1. C₆H₁₂N₂O₄ (P1̄), under an applied pressure of 2 GPa: HSE06+D3 atomic volume 7.5 Å³/atom [lab value: C6H12N2O4 (P-1) at ambient pressure: volume = 8.17 Å³/atom (120 K, diffraction)]
2. NaLaSn₂O₆ (P4/mmm): r2SCAN meta-GGA (remark: doubtful) m_h* (harmonic average over directions) 1.948 m_e